Computed values

Hf4SnC3 (P63/mmc) / HSE06 / electronic density of states near the Fermi level (within about 0.4 eV): 0.199 states/eV per atom
K₂CaPbI₆ (Fm3̄m) / r²SCAN / mean atomic volume: 49 A^3/atom
Ag₃CuTl₄Te₈ (P4̄) / PET-OMat-S+D3(BJ) (machine-learned potential) / formation energy per atom: 0.0 eV per atom
InAlCl₆ (C2) / rev-vdW-DF2 / mean atomic volume: 24 A^3/atom
Rh₃Ni₃Ru₂Al₈ (P4/mmm) / PBEsol / formation energy per atom: -0.8 eV per atom
Tl₄SiGeS₁₀ (P1) / HSE06 / theoretical minimum vertical band gap: 1.981 eV
C₁₆H₄Cl₄N₄ (P1̄), at 0.5 GPa / HSE06+D3 / theoretical minimum vertical band gap: 2.356 eV
Rb₂TaNbO₆ (Imm2) / r2SCAN+rVV10 (remark: doubtful: it includes the strain energy of another functional's geometry) / formation energy per atom: -2.8 eV per atom
Hf₅ZrSe₈ (P1), [001] axis strained by +1%, remaining dimensions unchanged / WC / electronic density of states near the Fermi level (within about 0.4 eV): 0.519 states/eV per atom
La₂YScO₆ (P6̄m2), [0001] axis strained by -3%, remaining dimensions unchanged / B3PW91 / theoretical minimum vertical band gap: 3.415 eV
CBrN (Imm2) / rVV10 / mean atomic volume: 23 A^3/atom
SnH2F2 (C2/c), at 4 GPa / HSE06+D3 / theoretical minimum vertical band gap: 6.948 eV / directional harmonic mean hole mass ⟨1/mh*⟩⁻¹: 0.758 m_e
Ba₃Ni (Cmmm) / HSE06 / electronic density of states near the Fermi level (within about 0.2 eV): 0.732 states/eV per atom / ⟨vF⟩: 3.230 10⁵ m/s
Cr₄BC (I422), (001) plane strained biaxially by +0.8% / MACE-MPA-0 (machine-learned potential) / mean atomic volume: 9 A^3/atom
Ag₉Zn (P4/m) / SevenNet-0 (machine-learned potential) / elastic stiffness constant C44: 18.58 GPa / polycrystalline Poisson's ratio ν (Hill average): 0.424 / polycrystalline longitudinal sound velocity: 3.322 km s⁻¹ / transverse wave speed cT in a polycrystalline solid: 1.207 km s⁻¹ / elastic Debye temperature θD: 156.4 K
YZn₄In (Cmmm) / PET-OMat-S (machine-learned potential) / mean atomic volume: 19 A^3/atom
Ti₂CrCN₂ (Fmm2) / PBEsol / net spin moment: 0.0 Bohr magnetons per atom
Ti₅Ga₃ (Cmmm) / HISS+SOC / electronic density of states near the Fermi level (within about 0.2 eV): 0.458 states/eV per atom
Pt₅FeZn₄ (P4/mmm) / PBEsol / net spin moment: 0.3 Bohr magnetons per atom
Sr2IrInO6 (C2/m), +1.5% biaxial strain in the (001) plane, other dimensions held / HSE06 / net spin moment: 0.2 Bohr magnetons per atom
Ta₃VAu₂ (P1) / HSE06 / formation energy per atom: -0.1 eV per atom
Mg₂Hg₆S₅Se₃ (P3m1) / vdW-DF2 / mean atomic volume: 30 A^3/atom
Au3In (Pmmn), +2.25% biaxial strain in the (001) plane / r²SCAN / longest center-to-vertex distance in the In coordination polyhedron: 3.081 Å / ε⊥ (normal to the (001) plane): -3.390 %
cerium nitride (CeN) (Fm3̄m), (111) plane strained biaxially by +0.5% / LAK / mean atomic volume: 17 A^3/atom; vs measured: unstrained CeN (Fm-3m): volume 15.73 Å³/atom (diffraction)